Calculated properties

BeZnSi2Sb2P2 [C2]; r²SCAN (remark: doubtful); average electron effective mass 0.34 m0
rock-salt magnesium sulfide; r2SCAN+D4; volume per atom 17.3 Å³ per atom; vs measured: volume 17.61 Å³/atom (diffraction)